Simulation summary

LDA predicts that rhombohedral ordered ZnS₀.₆Se₀.₄ (112̄0) (R3m, rhombohedral) (slab thickness = 5.8 Å) has an ionization potential of 6.11 eV.

r2SCAN predicts that the (010) surface of WGeSi (Cmcm) (16.1 Å film) has a work function of 4.35 eV.

rev-vdW-DF2 gives rhombohedral ZnSnAsSb (112̄0) (R3m, rhombohedral) (slab thickness = 8.5 Å) an ionization potential of 4.74 eV.

PBE+D3 predicts that the (110) surface of Si2CGe (Pmc21) (12.0 Å film) has an ionization potential of 4.92 eV.

PBEsol gives SrCaH4 (Pmc21) a static dielectric constant of 10.8.

r2SCAN predicts that a two-dimensional crystal of monoclinic ordered MoS₁.₅Se₀.₅ (Pm, monoclinic) (1 monolayer) has a mean electron effective mass of 0.47 electron masses.

LDA gives orthorhombic Ge₂PBr (Pmn2₁, orthorhombic) a computed smallest direct gap of 1.084 eV.

LDA predicts that neutral Se on the Te site in trigonal PtSeTe (P3̄m1, trigonal) (24-atom supercell) has a density of states within about 0.4 eV of the Fermi level of 0.372 states/eV per atom.

PBEsol gives monoclinic NbVO₅ (010) (Cm, monoclinic) (slab thickness = 9.2 Å) an ionization potential of 6.68 eV.

revPBE predicts that a Cl dopant on an O site (next to 4 La) in La₂Zr₂O₇ pyrochlore (sublattice concentration 1/28) (remark: doubtful: it includes the strain energy of another functional's geometry) has a substitution energy of 6.38 eV.

LDA gives Janus PtSSe (P3m1) (remark: doubtful) a density of states within about 0.2 eV of the Fermi level of 0.177 states/eV per atom.

PBE gives a Ge dopant on a Si site in tetragonal CaCu₂Si₂ (I4/mmm, tetragonal) (25% Ge-doped) a lattice constant a of 4.090 Å, a lattice constant c of 10.02 Å and a mean distance from the doped site to its 5 nearest neighbours of 2.481 Å.

r2SCAN gives α-Nb₂C (100) (Pnma, orthorhombic) (slab thickness = 10.9 Å) a work function of 3.26 eV.

HSE03 predicts that a sheet of GaTe has an electron affinity of 3.59 eV.

PBE gives a Zn dopant on a Si site in tetragonal Zr₂Si (I4/mcm, tetragonal) (sublattice concentration 1/8) (remark: doubtful: it includes the strain energy of another functional's geometry) a substitution energy of 2.00 eV.

PBEsol gives monoclinic Te₂GeO₆ (010) (P2₁/c, monoclinic) (slab thickness = 10.3 Å) a computed band gap of 2.57 eV.

PBEsol predicts that rhombohedral ordered Ga₀.₄Al₀.₆As₀.₆Sb₀.₄ (112̄0) (R3m, rhombohedral) (slab thickness = 4.2 Å) has a mean distance to the nearest neighbour of 2.471 Å, a distance between the film's outermost nuclei of 2.986 Å and a shortest distance between two atoms of 2.398 Å.

r2SCAN+SOC gives a C dopant on a N site (next to 3 Hf and 3 Zr) in monoclinic ordered Hf₀.₅Zr₀.₅N (C2/m, monoclinic) (12.5% C-doped) a density of states within about 0.4 eV of the Fermi level of 0.277 states/eV per atom.

PBEsol gives orthorhombic PtNiSi₂ (Pmc2₁, orthorhombic) a volume of 13.3 Å³ per atom.

PBEsol predicts that monoclinic HfWN₂O₂ (C2/m, monoclinic) (remark: doubtful: the differences between the cells may be largely numerical noise or rounding) has a mean electron effective mass of 0.66 electron masses.

PBEsol predicts that a neutral Nb monovacancy (site 1 of 2) in monoclinic LaYNb₂O₈ (C2, monoclinic) (24-atom supercell) has a computed widest gap near the Fermi level of 2.635 eV and a computed gap between filled and empty levels of 0.521 eV.

r2SCAN+rVV10 gives a sheet of La2GeBr2 (R-3m) (1 layer) an electron affinity of 4.25 eV.

PET-OMAD-S (machine-learned potential) gives trigonal Sc₂GaN₃ (101̄0) (P3̄m1, trigonal) (slab thickness = 10.8 Å) a surface energy of 2.80 J/m².

r2SCAN predicts that monoclinic RuNiSi₂ (P2₁, monoclinic) has a shortest distance between two atoms of 2.347 Å.

PBEsol gives Ti2TaAlC2 (P63mc) a density of states within about 0.4 eV of the Fermi level of 0.326 states/eV per atom.

rev-vdW-DF2 predicts that a (001) film of ThSb (about 13 Å thick) has a computed band gap of 0.00 eV.

LDA predicts that orthorhombic PdSn (010) (slab thickness = 7.9 Å) (remark: doubtful: it includes the strain energy of another functional's geometry) has a surface energy of 1.32 J/m².

PBEsol gives orthorhombic FeCoB₂ (Pmc2₁, orthorhombic) a formation energy of -0.43 eV per atom.

PBE predicts that tetragonal ordered InSb₀.₂₅As₀.₅P₀.₂₅ (P4̄2m, tetragonal) has a formation energy of -0.20 eV per atom.

LDA predicts that scheelite SrWO₄ (001) (I4₁/a, tetragonal) (slab thickness = 11.8 Å) has an electron affinity of 3.05 eV.

HSE06 gives monoclinic ZrSe₂ (100) (P2₁/c, monoclinic) (slab thickness = 6.4 Å) an ionization potential of 5.38 eV. In experiments on ZrSe2 (P-3m1), the ionisation energy is 6.12 eV (single crystal, (001) face, photoemission).

r2SCAN predicts that Hf₂CSn MAX phase has a lattice constant a of 3.327 Å and a lattice constant c of 14.42 Å. When it is measured, a = 3.32, c = 14.39 Å (211 MAX phase).